Calculated properties

compound	symmetry	system	functional	result	experimental value
Rb2Ba2FeNb3O12	#160	-	r2SCAN+U	calculated band gap with SOC 2.41 eV	-
MoOF3 (molybdenum oxytrifluoride)	#8	-	Boltzmann equation in r2SCAN+U+rVV10	relative contribution of phonon coherences to the lattice thermal conductivity at 300 K (BTE, r2SCAN+U) 7.79 %; average frequency-normalised phonon broadening at 300 K from r2SCAN+U Boltzmann transport calculations 2.55 %	-
Co3Ni4Si13As	R3	-	DFT (r2SCAN)	modulus of rigidity 78 GPa; elastic modulus (E) 204 GPa	-
MgIn5Ga	#57	-	DFT (r2SCAN)	bandwidth of hyperbolic dispersion 0.00 eV; chroma in the L*a*b* color space 0.0; CIELAB lightness 96; a* value 0.00; CIELAB b* 0.0; minimum plasma frequency over polarization directions 5.11 eV	-
Sc2GaAl5	P4/mmm	(112) surface	r2SCAN+rVV10	WF 4.4 eV	-
TiBeSi	Imma	-	DFT (r2SCAN)	enthalpy of formation -0.5 eV atom⁻¹	-
LiHg2Cd4Ga	I4/mcm	(001) surface	DFT (r2SCAN)	surface energy 0.4 J m-2	-
Hg2CdZnSe4	#111	-	DFT (r2SCAN)	modulus of rigidity 17 GPa; elastic modulus (E) 46 GPa	-
MgWC2	R-3m	(10-14) surface	DFT (r2SCAN)	WF 4.1 eV	-
BeAlSiO3N	#176	-	DFT (r2SCAN)	net magnetization 0.0 μB/atom	-
LiCaTa2O4F	#188	temperature: 300	Boltzmann equation in r2SCAN	r2SCAN average phonon linewidth-to-frequency ratio at 300 K 6.8 %	-
MgIrAs	#12	-	r2SCAN+rVV10	crystal density 9.35 g/cc; energy relative to competing phases 178 meV per atom; cohesion energy 4.53 eV atom⁻¹; DOS at the Fermi level 0.35 per eV per atom	-
CdZnSb2	Pca21	-	derived from AMSET without the carriers' screening of phonons (r2SCAN's bands fitted to HSE06's, with spin-orbit coupling), and from the phonons' Boltzmann equation (r2SCAN)	dimensionless figure of merit at 600 K, optimized over hole concentration, with the phonon thermal conductivity scaled from 300 K 1.31	-
CsCo2As2	#38	(0 0 1) surface, NM calculation	DFT (r2SCAN)	surface energy 0.1 J m-2	-
TlAl3As4	#121	wavelength: 630, thickness: 600, diameter: 10, bias: 0.5, gap: HSE06, bands: semilocal	a photodiode's simulation (drift-diffusion, with HSE06's gap and AMSET on r2SCAN's bands)	bandwidth (BW) as a photodiode 36.47 GHz; quantum efficiency under 630 nm illumination 89 %; η × f_3dB 32.34 GHz; saturation photocurrent per unit area 7962.5 A/cm²	-
MgGaAl4	#63	-	DFT (r2SCAN)	plasma frequency anisotropy ωp,mid/ωp,max along the principal axes 0.97; flat-surface absorptance averaged over the solar spectrum 8 %; visible light transmittance of a film 10 nm thick 9 %; plasmonic figure of merit −ε′/ε″ at 633 nm 2.90; reflectivity at 633 nm 92 %; reflectance contrast between polarisations at 633 nm 2 points	-
Ca4SbBr5	#12	-	r2SCAN+rVV10	net magnetization 0.0 μB/atom	-
VCoB3	#63	-	DFT (r2SCAN)	cell volume per atom 8 Å3/atom	volume = 7.95 Å³/atom (diffraction)
Ga3AlTeSe3	#156	carriers: holes	PBEsol, with the gap widened to HSE06's	optical dielectric constant ε∞ with the gap opened to match HSE06 6.9; total (electronic + ionic) dielectric constant with the gap shifted to that of HSE06 8.8	-
MgSnO2	#29	-	r2SCAN+rVV10	net magnetization 0.0 μB/atom	-
Mg2InGa4	#139	-	DFT (r2SCAN)	net magnetization 0.0 μB/atom	-
Ir2TeO6	#136	-	hybrid DFT (HSE06)	calculated band gap 0.0 eV	-
LiAg3Te	P4/nmm	-	r2SCAN+rVV10	incompressibility 48 GPa	-
Ba2TiO4	Fmm2	(100) surface	DFT (r2SCAN)	ionization potential 3.4 eV	-